Calculated properties

Compound  Space group  Case  experimental value  Theory  Volume [Å³/atom]
Co2O  Pnnm  -  -  GGA-PBEsol  10
Cd2SeTe  P3m1  -  -  vdW-DF2  36
KBiSSe  R3m  R3m order with 33% unlike pairs  -  GGA-PBEsol  28
post-perovskite MgGeO3  -  +0.5% biaxial strain in the (001) plane  unstrained MgGeO3 (C2/c): volume 10.88 Å³/atom (293 K, diffraction)  GGA-PBEsol  9
W8Pt  I4/mmm  -  -  PET-OMat-S (machine-learned potential)  16
NbCo4Al3  I4/mmm  +2% biaxial strain in the (001) plane  -  MACE-MPA-0 (machine-learned potential)  13
BaZnC2O6  R-3m  -  -  GGA-PBEsol  12
Ta7Nb  C2/m  -  -  r²SCAN  18